C$_2$SiTi in P3m1, #156, at the lattice parameters of ZrSiC$_2$ by DFT (PBEsol) (remark: doubtful) -> mean electronic dielectric constant ε$_∞$ 14.68, zero-frequency electronic refractive index (directional average) 3.831
AlInO$_6$Sc$_2$ in R3, #146, under 4 GPa pressure by r²SCAN+D3(BJ)-ATM -> mean electronic dielectric constant ε$_∞$ 4.078, zero-frequency electronic refractive index (directional average) 2.019, optical anisotropy Δn (n$_e$ − n$_o$) -0.057
O$_3$SrTi in Amm2, #38, under uniaxial strain of +1.6% in the [100] direction by DFT (PBEsol) (remark: doubtful: the cell may not be fully relaxed) -> mean electronic dielectric constant ε$_∞$ 6.312 [experimental value: unstrained O3SrTi (Pm-3m): electronic permittivity 5.8 (powder, infrared reflectivity fit)]
O$_4$SiTe in Cmmm, #65 by DFT (PBE) (remark: doubtful) -> mean electronic dielectric constant ε$_∞$ 7.456, zero-frequency electronic refractive index (directional average) 2.731
rosiaite-type O$_6$Sb$_2$Sr by DFT (PBEsol) -> mean electronic dielectric constant ε$_∞$ 3.560, zero-frequency electronic refractive index (directional average) 1.887, optical anisotropy Δn (n$_e$ − n$_o$) -0.209
MgO$_4$Zn$_3$ in Amm2, #38 by DFT (PBE) (remark: doubtful) -> mean electronic dielectric constant ε$_∞$ 4.149, zero-frequency electronic refractive index (directional average) 2.037
orthorhombic perovskite BaO$_3$Ti, +1.5% isotropic strain within the (001) plane by DFT-LDA -> mean electronic dielectric constant ε$_∞$ 5.579, zero-frequency electronic refractive index (directional average) 2.362 [experimental value: unstrained BaO3Ti (P4mm): electronic permittivity 5.8 (square of refractive index); unstrained BaO3Ti (orthorhombic, Amm2): refractive index 2.395 (at 589 nm, least principal value)]
α-CoNaO$_2$ by DFT (PBE) (remark: doubtful) -> mean electronic dielectric constant ε$_∞$ 7.809, zero-frequency electronic refractive index (directional average) 2.795
InAlN2 in P3m1, +1.5% biaxial strain in the (0001) plane by DFT-LDA (remark: doubtful) -> mean electronic dielectric constant ε$_∞$ 6.096
chalcopyrite As$_2$SiZn, -3% isotropic strain within the (001) plane by DFT (PBEsol) (remark: doubtful) -> mean electronic dielectric constant ε$_∞$ 13.01, zero-frequency electronic refractive index (directional average) 3.607 [experimental value: unstrained As2SiZn (I-42d): electronic permittivity 10.475 (along c), refractive index 3.1 (experimental value quoted from a compilation)]
In2SeS in P-6m2 by r2SCAN meta-GGA (remark: doubtful) -> mean electronic dielectric constant ε$_∞$ 6.915, zero-frequency electronic refractive index (directional average) 2.630
Al$_3$GaIn$_2$N$_6$ in P3m1, #156, under 2.5 GPa pressure by DFT (PBE) (remark: doubtful) -> mean electronic dielectric constant ε$_∞$ 5.968, zero-frequency electronic refractive index (directional average) 2.443
NaCl-type OSr by DFT (PBEsol) -> mean electronic dielectric constant ε$_∞$ 3.859, zero-frequency electronic refractive index (directional average) 1.964, optical anisotropy Δn (n$_e$ − n$_o$) 0.000 [experimental value: electronic permittivity 3.31 (square of refractive index), refractive index 1.87 (rock-salt, at 589 nm)]
HfNiSi in F-43m, +3% biaxial strain in the (001) plane, other dimensions held by DFT (PBEsol) (remark: doubtful) -> mean electronic dielectric constant ε$_∞$ 20.17, zero-frequency electronic refractive index (directional average) 4.491
MgO$_3$Ti in I4/mcm, #140 by PBE+U -> mean electronic dielectric constant ε$_∞$ 5.612, zero-frequency electronic refractive index (directional average) 2.369, optical anisotropy Δn (n$_e$ − n$_o$) 0.000 [experimental value: MgO3Ti (geikielite (hexagonal), R-3): refractive index 2.19 (mean index)]
2H-SeZn by DFT (PBEsol) (remark: doubtful) -> mean electronic dielectric constant ε$_∞$ 7.288, zero-frequency electronic refractive index (directional average) 2.700 [experimental value: SeZn (F-43m): refractive index 2.4 (at 2500 nm); SeZn (cubic, F-43m): electronic permittivity 5.9]